| compound | space group | case | functional | volume [Å³ per atom] | experimental value |
|---|---|---|---|---|---|
| Ag2 Au4 La1 | I4/mmm, #139 | - | HSE12s | 20.5 | - |
| Ge3 Si8 Sn1 | P3m1, #156 | - | PET-OMAD-S (machine-learned potential) | 21.7 | - |
| ε-Ti2N | P42/mnm | - | hybrid DFT (HSE06) | 12.1 | volume 12.37 Å³/atom (diffraction) |
| Co2 Ni1 Pd1 | P4mm, #99 | - | AM05 | 11.5 | - |
| ordered Ge0.5Si4.5C | Pmm2, #25 | +2.4% uniaxial strain parallel to [100] | GFN1-xTB (tight binding) | 18.1 | - |
| In5 La1 Ru1 | P4/mmm, #123 | - | HISS+SOC | 23.8 | - |
| Be4Se3O | P-43m | - | GFN1-xTB (tight binding) | 14.8 | - |
| KNaTiWN4 | I-4 | - | DFT (PBEsol) | 15.9 | - |
| Ge1 O4 Sr2 | P2_1/m, #11 | - | hybrid DFT (HSE06) | 15.9 | - |
| Co1 Fe1 Si1 Ti1 | F-43m, #216 | +1.5% isotropic strain within the (001) plane | MS-B86bl | 11.6 | - |
| Pb1 Te4 Zn3 | P-43m, #215 | - | hybrid DFT (HSE06) | 33.4 | - |
| Ni1 V1 | P2/m, #10 | - | r²SCAN+rVV10 | 11.5 | - |
| rock-salt CaO | Fm-3m | - | SCAN | 13.8 | volume 13.92 Å³/atom (300 K, diffraction) |
| Ge1 O8 Ti3 | C222, #21 | - | PET-MAD-S 1.6 (machine-learned potential) | 11.1 | - |
| ordered LaAl0.5In1.5Te3 | Cm, #8 | - | DFT (PBEsol) | 32.7 | - |
| Al2CO | R-3m | - | WC | 10.0 | - |
| C1 V2 | P-3m1, #164 | +2.4% uniaxial strain parallel to [11-20] | MS-B86bl | 10.8 | unstrained C1 V2 (Pbcn): volume 10.99 Å³/atom (diffraction) |
| KRb2TlCl6 | R-3 | - | HISS | 32.9 | - |
| Au1 Sr2 | P-3m1, #164 | - | r²SCAN-L | 42.0 | - |
| ordered La3Zn0.5Cd1.5 | Amm2, #38 | - | r²SCAN+SOC | 30.8 | - |
| Ge2 Hf1 Si4 Ta2 | C222, #21 | - | DFT (PBEsol) | 15.2 | - |
| Ni1 Pd1 Pt2 V2 | Pmm2, #25 | - | hybrid DFT (HSE06) | 13.4 | - |
| Pt3 Ti5 | P4/mmm, #123 | - | DFT (PBEsol) | 15.5 | - |
| As1 Nb1 Ru1 | F-43m, #216 | - | DFT-LDA | 16.8 | - |
| Sr3Al2As4 | C2/c | at 0.5 GPa | DFT (PBEsol) | 26.0 | - |
| Ba2 Hf1 O6 Ta1 | Fm-3m, #225 | - | hybrid DFT (HSE06) | 14.1 | - |
| alpha-quartz SiO2 | P3_221, #154 | - | DFT (PBEsol) | 12.9 | volume 12.62 Å³/atom (diffraction) |
| AgBaF3 | Pm-3m | - | DFT (PBEsol) | 18.0 | - |
| Pt3Ag | C2/m | - | vdW-DF2 | 17.8 | Pt3Ag (Pm-3m): volume 14.83 Å³/atom (diffraction) |
| S | Cmme, #67 | at p = 4 GPa | DFT-LDA | 18.9 | S (Fddd) at ambient pressure: volume 25.32 Å³/atom (diffraction) |
| SrAg2PbCl6 | R-3 | at 1.5 GPa | DFT (r2SCAN) | 27.6 | - |
| Pt2AuZn3 | P4/mmm | - | r²SCAN+D3(BJ)-ATM | 14.6 | - |